First-principles data

r2SCAN+rVV10 with independent particles and G0W0's gap, at long wavelengths run on kesterite Cu2ZnGeS4 (I-4, No. 82), gap: G0W0, wavelength: 248, thickness: 500 finished: zero-frequency IPA refractive index n(0) = 2.80, Δn(ω→0) in the IPA = 0.016; vs lab value: refractive index = 2.65 (at 886 nm, variable-angle spectroscopic ellipsometry)
r²SCAN run on Ta7W5 (Cmmm, No. 65) finished: formation energy per atom = -0.1 eV/atom